Q: What does PET-MAD-S 1.6 (machine-learned potential) give for ordered Zr₀.₅Hf₀.₅Si₀.₅Ge₀.₅ [Pm, #6]?
A: The average volume per atom is 17.8 Å³ per atom.

Q: What does PBE+D3(BJ) give for CuSnO₂ [P4mm, #99]?
A: The average volume per atom is 15.1 Å³ per atom.

Q: What does EAM (force field) give for WMoAgAl₅ [P4/mmm, #123] (+3.6% biaxial strain in the (100) plane)?
A: The average volume per atom is 17.4 Å³ per atom.

Q: What does LDA give for hexagonal GeO₂?
A: The average volume per atom is 12.9 Å³ per atom.
When GeO2 (P3121) is measured, the volume is 13.54 Å³/atom (298 K, diffraction).

Task: estimate the PW91 result for hexagonal HfB₂.
Answer: average volume per atom 10.0 Å³ per atom
When HfB2 (P6/mmm) is measured, the volume is 9.90 Å³/atom (diffraction).

Task: estimate the PBEsol result for Zr4SiGe3 [Pmm2].
Answer: average volume per atom 20.6 Å³ per atom

Q: What does PET-OMAD-S+D3(BJ) (machine-learned potential) give for KMgLaWO₆ [F4̄3m, #216]?
A: The average volume per atom is 12.2 Å³ per atom.

Q: What does PBE+D3 give for In₂GaSeS₃ [P3m1, #156] (at 1.5 GPa)?
A: The average volume per atom is 24.2 Å³ per atom.

Q: What does PET-MAD-S 1.6 (machine-learned potential) give for TaW₃ [Ama2, #40]?
A: The average volume per atom is 16.7 Å³ per atom.

Task: estimate the MACE-MPA-0 (machine-learned potential) result for MoMnN [I4̄m2, #119].
Answer: average volume per atom 11.3 Å³ per atom

Task: estimate the optB88-vdW result for BiSb₃Se₃Te₃ [Cm, #8].
Answer: average volume per atom 32.2 Å³ per atom

Task: estimate the rSCAN result for Heusler MnRh₂Sn [Fm3̄m, #225].
Answer: average volume per atom 15.4 Å³ per atom
Experimentally, it has a volume of 15.27 Å³/atom (diffraction).

Q: What does PW91 give for MoSiC2 [P63mc] (-1% biaxial strain in the (0001) plane)?
A: The average volume per atom is 11.6 Å³ per atom.

Q: What does MACE-MPA-0 (machine-learned potential) give for NiCu₂ [C2/m, #12]?
A: The average volume per atom is 11.6 Å³ per atom.

Q: What does SevenNet-l3i5 (machine-learned potential) give for ordered In₀.₈Ga₀.₂P₀.₂As₀.₈ [I4mm, #107]?
A: The average volume per atom is 22.9 Å³ per atom.

Q: What does PET-OMat-S (machine-learned potential) give for body-centered cubic Ba?
A: The average volume per atom is 63.9 Å³ per atom.
Measurements on Ba (Im-3m) find a volume of 62.50 Å³/atom (5 K, diffraction).

Q: What does PBE give for Ni₄PtGe₃ [Pm, #6]?
A: The average volume per atom is 13.5 Å³ per atom.

Q: What does PET-OMat-S (machine-learned potential) give for Mo₃CrN₄ [C2/m, #12] (+0.5% uniaxial strain along [0001])?
A: The average volume per atom is 9.7 Å³ per atom.

Task: estimate the MACE-MPA-0 (machine-learned potential) result for ordered HgSe₀.₅Te₀.₅ [R3m, #160].
Answer: average volume per atom 34.1 Å³ per atom

Task: estimate the CHGNet 0.3.0 (machine-learned potential) result for Co2RhNiP2 [P-62m] (at 10 GPa).
Answer: average volume per atom 11.1 Å³ per atom

Task: estimate the PBE result for ordered In₀.₁₂₅Al₀.₈₇₅N [Pm, #6].
Answer: average volume per atom 11.2 Å³ per atom

Q: What does PBE give for AuGaAl [F4̄3m, #216]?
A: The average volume per atom is 19.0 Å³ per atom.

Task: estimate the PET-OMAD-S (machine-learned potential) result for In₂CTe [R3̄m, #166].
Answer: average volume per atom 19.9 Å³ per atom

Q: What does PBEsol give for ZrMoN₂ [P3̄m1, #164] (at 7.5 GPa)?
A: The average volume per atom is 10.6 Å³ per atom.